Calculated properties

When Ge1 Sc1 Se3 (space group Cmc2₁, no. 36) (biaxially strained by +1% in the (010) plane) is calculated with DFT (r2SCAN), the DOS near E_F (about ±0.2 eV) is 0.239 states/eV per atom. We ran r2SCAN+D3(BJ)-ATM+SOC on Mo3 Nb1 (space group Cmcm, no. 63) and found that its DOS near E_F (about ±0.2 eV) is 0.449 states/eV per atom. We ran AM05 on Ta₃AlC₂ MAX phase (uniaxially strained by +1% along [1-100]) and found that its computed bandgap energy is 0.00 eV. When Au1 Mg3 Rh2 (space group Cmmm, no. 65) (at the lattice parameters of Mg₃Rh₂Ni) is calculated with DFT-PBEsol, the λ_e-ph is 0.092 and the electron mean free path λ (300 K) is 42.83 nm. We ran rVV10 on Te2P2S (space group R-3m) and found that its direction-averaged hole mass m_h (harmonic mean) is 0.247 m_e, its G_VRH is 24.52 GPa, its Young's modulus E in the Hill approximation is 61.11 GPa, its elastic constant C11 is 110.2 GPa and its elastic constant C12 is 23.51 GPa. We ran DFT-PBEsol on Ru1 Ti4 (space group I4/m, no. 87) (at the lattice parameters of Zr₄Ru) (remark: without LO-TO splitting) and found that its top zone-centre optical mode is 200 cm-1. We ran TM on ScAlN2 (space group I41/amd) (at 8 GPa) and found that its volume per atom is 9.7 Å^3/atom. When Br3 K2 Na1 (space group I4/mmm, no. 139) is calculated with BLYP+SOC (remark: doubtful: it includes the strain energy of another functional's geometry), the formation enthalpy is -1.79 eV per atom. We ran DFT (r2SCAN) on Al2 Co3 Cu1 (space group P4mm, no. 99) (remark: doubtful; without LO-TO splitting) and found that its top zone-centre optical mode is 334 cm-1. When Br6 Cs1 Mg1 Sb1 (space group P312, no. 149) is calculated with DSH, the computed direct gap E_g,dir is 5.185 eV. When Cu1 Ir1 La1 P2 (space group I-4m2, no. 119) is calculated with vdW-DF2 (remark: doubtful: it relaxed to a cell whose proportions differ from the given one's by over 8%), the volume per atom is 19.3 Å^3/atom. As measured, TaSi2 (P6222) has a formation enthalpy of -116 kJ/mol (298 K). We ran mBEEF on tantalum disilicide (space group P4/nmm, no. 129) and found that its formation enthalpy is -0.24 eV per atom. When C1 N1 Ru1 Ti1 (space group I-4m2, no. 119) is calculated with vdW-DF3-opt1, the computed bandgap energy is 0.00 eV. We ran DFT-PBEsol on Cu1 Ru1 Sc1 Zr1 (space group F-43m, no. 216) and found that its electron-phonon resistivity at 300 K is 22.0 micro-ohm cm. When Al8 Co1 Fe1 Mn2 (space group I4/mmm, no. 139) is calculated with MS0 (remark: doubtful), the volume per atom is 13.0 Å^3/atom. We ran DFT (r2SCAN) on Au1 Si1 Y1 (space group P-6m2, no. 187) (remark: doubtful: it relaxed to a cell whose proportions differ from the given one's by over 8%) and found that its DOS near E_F (about ±0.2 eV) is 0.486 states/eV per atom, its Fermi velocity averaged over the Fermi surface is 5.349 10⁵ m/s, its G_VRH is 50.19 GPa, its Young's modulus E in the Hill approximation is 129.9 GPa, its elastic constant C11 is 216.4 GPa and its elastic constant C12 is 99.37 GPa. We ran DFT (r2SCAN) on Cd2 Mg1 Te4 Zn1 (space group R3m, no. 160) and found that its volume per atom is 33.2 Å^3/atom. When unstrained BaSi2 (P-3m1) is measured, the volume is 25.20 Å³/atom (diffraction). We ran DFT-PBEsol on trigonal BaSi2 (space group P-3m1) (-1.2% uniaxial strain along [0001]) and found that its volume per atom is 24.4 Å^3/atom. We ran rev-vdW-DF2 on Hf2 Pt6 Sr3 Ti1 (space group Cmmm, no. 65) (remark: doubtful: it includes the strain energy of another functional's geometry) and found that its mixing energy relative to SrHfPt₂ and SrTiPt₂ in the P4/mmm structure is 3.578 meV atom⁻¹. We ran HISS on TiRh5 (space group Cmmm) and found that its DOS near E_F (about ±0.2 eV) is 0.572 states/eV per atom, its G_VRH is 153.1 GPa, its Young's modulus E in the Hill approximation is 388.2 GPa, its ν (Hill average) is 0.268, its longitudinal wave velocity of the polycrystalline aggregate is 6.491 km/s and its aggregate shear-wave velocity V_S is 3.655 km/s. When Ag1 Ga2 Ge1 (space group P4/mmm, no. 123) is calculated with WC, the formation enthalpy is 0.10 eV per atom. When Cs3GaF6 (space group P-1) is calculated with DFT-PBEsol, the K_0 is 33 GPa. We ran DFT (r2SCAN) on S3 Se1 Sn2 Zn2 (space group R3m, no. 160) (remark: doubtful: it relaxed to a cell whose proportions differ from the given one's by over 8%) and found that its direction-averaged hole mass m_h (harmonic mean) is 0.996 m_e, its G_VRH is 10.41 GPa, its Young's modulus E in the Hill approximation is 26.74 GPa, its elastic constant C11 is 88.37 GPa and its elastic constant C12 is 42.46 GPa. Experiment gives RuO2 (P42/mnm) a highest zone-centre phonon of 716 cm⁻¹ (rutile, single crystal, B2g, highest of Raman-active modes only, Raman scattering). We ran GAM on RuO2 (space group P42/mnm) (remark: without LO-TO splitting) and found that its top zone-centre optical mode is 640 cm-1. When MnFe2In (space group Fm-3m) is calculated with RPA@PBEsol (remark: doubtful: it includes the strain energy of another functional's geometry), the formation enthalpy is 0.23 eV per atom. When W4S2TeSe5 (space group Cm) is calculated with r2SCAN+rVV10, the average distance from Te to its 3 nearest neighbors is 2.699 angstrom and the average distance from Se to its 3 nearest neighbors is 2.529 angstrom. We ran DFT (LDA) on C1 La1 Mo2 Si2 (space group P4/mmm, no. 123) and found that its DOS near E_F (about ±0.2 eV) is 0.511 states/eV per atom. When CaF2-type cobalt disilicide (biaxially strained by +2% in the (111) plane) is calculated with DFT (r2SCAN), the bulk resistivity × MFP, basal plane is 9.636 10⁻¹⁶ Ω m², the product of resistivity and electron mean free path along the c direction is 9.280 10⁻¹⁶ Ω m², the ΔE vs. the undeformed cell is 11.42 meV atom⁻¹ and the direction-averaged in-plane stress σ_ip (positive for tension) is 7.078 GPa. When Ca2 Ge1 Pd3 (R-3m) is measured, a = 5.619, c = 12.167 Å (single crystal, single-crystal X-ray diffraction). We ran DFT (r2SCAN) on Ca2 Ge1 Pd3 (space group R-3m, no. 166) and found that its density is 6.993 g/cc, its mean nearest-neighbour (NN) spacing is 2.744 angstrom, its lattice constant a is 5.615 angstrom, its length of lattice vector c is 12.32 angstrom and its mean distance between the germanium site and the 6 closest atoms is 2.616 angstrom. When Ge4 Ta1 V1 (space group C2/m, no. 12) (at a pressure of 5 GPa) is calculated with DFT-PBEsol (remark: without LO-TO splitting), the top zone-centre optical mode is 267 cm-1. When unstrained PbSe (cubic, Fm-3m) is measured, the band gap is 0.27 eV (300 K). When rock-salt PbSe (space group Fm-3m) (-0.5% biaxial strain in the (110) plane) is calculated with DD-r2SCANH+SOC (remark: doubtful: the gap is so narrow that the bands may be crossed or inverted), the computed bandgap energy is 0.09 eV. We ran PET-MAD-S 1.6 (machine-learned potential) on Cd3Zn2S4Te (space group R3m) and found that its volume per atom is 24.7 Å^3/atom.